Simulation summary

Crystal  Space group  System  Functional  Remark  Maximum zone-center phonon frequency (no LO-TO splitting) [cm^-1]  experiment
Si5C3Ge2  I-4m2  +1.6% biaxial strain in the (001) plane, other dimensions held  PET-OMAD-S (machine-learned potential)  without LO-TO splitting  695  -
Ca2PtH4  #139  -  PET-OMAD-S (machine-learned potential)  without LO-TO splitting  2009  -
ilmenite-type ZnGeO3  R-3  +1.2% biaxial strain in the (0001) plane  r2SCAN  without LO-TO splitting  694  -
IrNiSi4  P4/mmm  -  PET-OMat-S (machine-learned potential)  without LO-TO splitting  424  -
VWTiRu  #216  -  PET-OMAD-S (machine-learned potential)  without LO-TO splitting  296  -
Ti3CuZn2  P4mm  -  PBEsol  without LO-TO splitting  272  -
CsLiPdH2  I4mm  -  PBEsol  without LO-TO splitting  1851  -
NiCu2In4  #166  -  HSE06  without LO-TO splitting  225  -
CaMgSe2  #63  -  r2SCAN  without LO-TO splitting  318  -
Te  P3121  -0.5% uniaxial strain along [0001]  r2SCAN  without LO-TO splitting  145  unstrained Te (crystalline tellurium (helical chains), P3121): highest zone-centre phonon 144 cm⁻¹ (Raman spectroscopy)
CoBiTe  #31  -  PBEsol  without LO-TO splitting  241  -
NaCd2InSe3S  Cm  -  MACE-MPA-0+D3(BJ) (machine-learned potential)  without LO-TO splitting  294  -